DFT results

monoclinic Zn2CdMg3O6 [Cm] (+1.5% uniaxial deformation along [010]) was studied in PBEsol, where its E_strain equals 0.932 meV atom⁻¹ and its uniaxial stress (tension positive) equals 1.579 GPa.
Within EAM (force field), monoclinic PdPtCoFe9 [Pm] (+0.8% uniaxial deformation along [001]) is found to have an E_strain of 0.467 meV atom⁻¹ and a uniaxial stress (tension positive) of 1.593 GPa.
ZrWO5 [Pmm2] (at 5 GPa) was studied in PBE, where its directionally averaged hole effective mass (harmonic mean) equals 2.367 m_0.
Within rev-vdW-DF2, alpha-MgSO4 (-1.5% (001) biaxial strain, out-of-plane dimension fixed) is found to have a directionally averaged hole effective mass (harmonic mean) of 1.935 m_0.
monoclinic Ga3AlO6 [Cm] was studied in PBE, where its mean distance between the aluminum site and the 4 closest atoms equals 1.803 angstrom.
Pd4In [P-6m2] was studied in PET-OMat-S (machine-learned potential), where its polycrystalline shear modulus in the Voigt-Reuss-Hill approximation equals 29.75 GPa, its Hill-averaged Young's modulus equals 82.80 GPa, its elastic constant C11 equals 144.4 GPa, its elastic constant C12 equals 106.6 GPa, its elastic constant C13 equals 110.7 GPa and its elastic constant C33 equals 229.1 GPa.
Within PBE, tetragonal Pd2CoCa2Sb4 [I4/mmm] is found to have a magnetic moment per atom of 0.08 μ_B/atom.
Within optB88-vdW, a 2D slab of ZrHfSiGeTe8 (uniaxial strain ε_xx = +2%, x ∥ shortest lattice vector) is found to have an electron affinity (EA) of 3.51 eV.
Within PBEsol, orthorhombic Ti3SrBa2O9 [Cmmm] (P = 10 GPa) is found to have a lattice parameter a of 5.500 angstrom, a lattice constant b of 16.48 angstrom, a c of 3.885 angstrom, a ρ of 6.130 g/cm³, a nearest-neighbor distance averaged over all atoms of 2.097 angstrom and a smallest first-neighbour distance of titanium of 1.930 angstrom.
monoclinic NiPtHf2Si2 [P2_1/m] was studied in PBEsol, where its average Hf-site bond length (first coordination sphere) equals 2.919 angstrom.
Within HSE06@PBE, W3MoS4Se4 [Pm] is found to have a calculated band gap E_g of 1.19 eV.
monoclinic Pt3IrGe2Si2 [Pm] (under biaxial strain of +3% in the (001) plane) was studied in PET-MAD-S 1.6 (machine-learned potential), where its atomic volume equals 16.0 Å^3/atom.
α-Ga was studied in PBE+D3, where its calculated band gap E_g equals 0.00 eV. Experimentally, Ga (Cmce) has a band gap of 0 eV (a metal, no gap).
tetragonal CoCrAs [P4/nmm] (under biaxial strain of +4.5% in the (001) plane) was studied in PET-OMat-S (machine-learned potential), where its atomic volume equals 14.0 Å^3/atom.
tetragonal InGe [I-4m2] was studied in r2SCAN, where its E_f equals 0.23 eV/atom.
Within r2SCAN, tetragonal AlIn2P2As [I-4m2] is found to have an electron effective mass of 0.11 m_0.
orthorhombic Sn2Cs2Cl3Br3 [Pmm2] (under biaxial strain of -2.4% in the (001) plane) was studied in MS2, where its directionally averaged hole effective mass (harmonic mean) equals 0.086 m_0.
α-WO3 [P4/ncc] (under biaxial strain of +1.5% in the (100) plane) was studied in PBE (remark: doubtful), where its directionally averaged hole effective mass (harmonic mean) equals 1.617 m_0.
Within PBEsol, orthorhombic Nb2Zr2HfN5 [Immm] (under biaxial strain of +2% in the (001) plane) is found to have a lattice parameter a of 3.211 angstrom, a lattice constant b of 4.566 angstrom, a c of 15.60 angstrom, a ρ of 8.958 g/cm³, a nearest-neighbor distance averaged over all atoms of 2.222 angstrom and a smallest first-neighbour distance of niobium of 2.196 angstrom.
hexagonal Zn3Mn [P-6m2] was studied in PBEsol (remark: not the ground state), where its magnetic moment per atom equals 0.46 μ_B/atom.
Within HSE06@PBE, orthorhombic Ga2B2N3P [Pmm2] (P = 2 GPa) is found to have a calculated band gap E_g of 2.48 eV.
Within MACE-MPA-0+D3(BJ) (machine-learned potential), GaP [R-3m] is found to have an atomic volume of 20.0 Å^3/atom. In experiments on GaP (F-43m), the volume is 20.24 Å³/atom (diffraction).
trigonal MoW2HfN4 [P-3m1] was studied in PET-MAD-S 1.6 (machine-learned potential), where its polycrystalline shear modulus in the Voigt-Reuss-Hill approximation equals 188.9 GPa, its Hill-averaged Young's modulus equals 471.6 GPa, its elastic constant C11 equals 484.8 GPa, its elastic constant C12 equals 201.2 GPa, its elastic constant C13 equals 206.4 GPa and its elastic constant C33 equals 635.6 GPa.
TaNbO5 [Pm] was studied in PBE (remark: doubtful), where its directionally averaged hole effective mass (harmonic mean) equals 2.114 m_0.